First-principles data

According to GW (G0W0@LDA), α-MgH2 (+6.75% [001]/[100] shear strain) has a calculated smallest direct gap of 6.226 eV.

At the PBEsol level, cubic Laves phase CaIr2 shows a Poisson's ratio (Hill average) of 0.336, a longitudinal speed of sound in a polycrystal of 4.552 km/s, a transverse speed of sound in a polycrystal of 2.264 km/s and an elastic Debye temperature of 291.2 K.

At the PBEsol level, tetragonal PdF2 shows a density of 5.986 g/cm³, a mean distance to the nearest neighbour of 2.080 Å, a lattice constant a of 4.811 Å, a lattice constant c of 3.462 Å and a mean distance from the Pd site to its 6 nearest neighbours of 2.145 Å. Experiment gives PdF2 (P42/mnm) a density of 5.76 g/cm³ (tetragonal, 298 K) and a = 4.931, c = 3.367 Å (rutile).

According to PBEsol, cubic perovskite CaNiH3 has a lattice constant a of 3.478 Å, a density of 4.019 g/cm³ and a mean distance to the nearest neighbour of 1.883 Å. Experiment gives CaNiH3 (Pm-3m) a = 3.551 Å (diffraction).

At the PBEsol level, KNO3 (R3m) (at 4 GPa) shows a lattice constant a of 5.335 Å, a lattice constant c of 7.694 Å, a density of 2.656 g/cm³, a mean distance to the nearest neighbour of 1.542 Å, a shortest distance from O to its first shell of neighbours of 1.257 Å and a longest distance from O to its first shell of neighbours of 1.257 Å. In experiments on KNO3 (R3m) at ambient pressure, a = 5.487, c = 9.156 Å (diffraction). In experiments on KNO3 (α, Pnma) at ambient pressure, the density is 2.11 g/cm³ (289 K).

At the PET-OMAD-S (machine-learned potential) level, zinc blende CdS shows a Poisson's ratio (Hill average) of 0.373, a longitudinal speed of sound in a polycrystal of 4.119 km/s, a transverse speed of sound in a polycrystal of 1.853 km/s and an elastic Debye temperature of 213.5 K. When CdS (P63mc) is measured, the Poisson's ratio is 0.38. When CdS (hexagonal, class 6mm, P63mc) is measured, the transverse speed of sound is 1800 m/s, or 1.8 km/s (piezoelectrically stiffened shear mode v4D). When CdS (wurtzite, P63mc) is measured, the longitudinal speed of sound is 4.24 km/s and the Debye temperature is 220 K.

According to PBEsol, rhombohedral TaSiB2 (R-3m, rhombohedral) has a density of states within about 0.2 eV of the Fermi level of 0.505 states/eV per atom, a mean Fermi velocity of 5.585 10⁵ m/s, a Drude plasma energy (mean over directions) of 6.662 eV, a Drude plasma energy (in the basal plane) of 6.405 eV, a Drude plasma energy (along c) of 7.150 eV and a resistivity times mean free path, ρλ (mean over directions) of 7.261 10⁻¹⁶ Ω m².

At the PBEsol level, RhCuIn2 (P4/mmm) shows a formation energy of -0.16 eV/atom.

According to PBE, Cd2BeSeTe2 (I-4m2) has a hole mass (harmonic mean over directions) of 0.219 m_e.

According to PET-OMAD-S (machine-learned potential), zinc-blende ZnSe (F-43m) (at 1 GPa) has a bulk modulus of 67 GPa. Experimentally, ZnSe (F-43m) at ambient pressure has a bulk modulus of 59.5 GPa.

At the BLYP level, rhombohedral RbO3Br (R3m, rhombohedral) (biaxially strained by -1% in the (0001) plane) (remark: doubtful: it relaxed to a cell whose proportions differ from the given one's by over 8%) shows a volume of 20.5 Å³/atom.

At the PBEsol level, rock salt NbC (Fm-3m, cubic) (remark: doubtful: the k-mesh, or the interpolation on it, may be too coarse) shows an electron-phonon coupling constant λ of 0.803 and an electrons' mean free path at 300 K of 4.095 nm. As measured, it has an electron–phonon coupling constant of 0.61.

According to PBEsol, cubic HfPtSi (F-43m, cubic) (biaxially strained by -1.2% in the (001) plane) (remark: doubtful) has a mean electron effective mass of 1.07 m_e.

According to HSE06, half-Heusler ScNiSb (F-43m, cubic) (-1.2% [001] uniaxial strain) has a calculated smallest direct gap of 1.654 eV.

According to PBEsol, tetragonal LaLuV2O8 (I-4m2, tetragonal) has a bulk modulus of 128 GPa.

At the PBEsol level, rhombohedral InGaN2 (R3m, rhombohedral) shows an elastic Debye temperature of 457.6 K.

At the PBEsol level, tetragonal RuAl2 (I4/mmm, tetragonal) shows a formation energy of -0.66 eV/atom.

At the HSE06 level, marcasite-type FeSe2 (Pnnm, orthorhombic) (under biaxial strain of +2.4% in the (100) plane, other dimensions fixed) shows a calculated band gap of 1.55 eV. Measurements on unstrained FeSe2 (Pnnm) find a band gap of 0.9 eV.

At the PBEsol level, SnGe (P-3m1) shows a density of states within about 0.2 eV of the Fermi level of 0.238 states/eV per atom, a mean Fermi velocity of 4.442 10⁵ m/s, a shear modulus (Hill average) of 21.37 GPa, a Young's modulus (Hill average) of 56.03 GPa, an elastic constant C11 of 72.60 GPa and an elastic constant C12 of 37.40 GPa.

At the PBE level, Cu3Au-type PtCu3 (remark: without LO-TO splitting) shows a highest zone-center phonon frequency of 222 cm-1.

According to r²SCAN, beta-CoAl (biaxially strained by +1.5% in the (111) plane) has a density of states within about 0.2 eV of the Fermi level of 0.375 states/eV per atom, a mean Fermi velocity of 3.126 10⁵ m/s, a Drude plasma energy (mean over directions) of 3.699 eV, a Drude plasma energy (in the basal plane) of 3.705 eV, a Drude plasma energy (along c) of 3.686 eV and a resistivity times mean free path, ρλ (mean over directions) of 20.16 10⁻¹⁶ Ω m².

At the PET-OMAD-S (machine-learned potential) level, antifluorite Li2Se (Fm-3m, cubic) (+0.8% [001] uniaxial strain) shows an energy relative to the unstrained cell of 0.196 meV/atom and a uniaxial stress, positive in tension of 0.447 GPa.

According to EAM (force field), Ta (Im-3m) (at 8 GPa) has a volume of 17.4 Å³/atom. In the lab, Ta (Im-3m) at ambient pressure shows a volume of 18.06 Å³/atom (diffraction).

At the LDA level, antiperovskite MgCNi3 (under biaxial strain of -3% in the (001) plane, other dimensions fixed) shows a density of states within about 0.2 eV of the Fermi level of 0.812 states/eV per atom, an energy relative to the unstrained cell of 32.65 meV/atom and a mean in-plane stress, positive in tension of -17.91 GPa.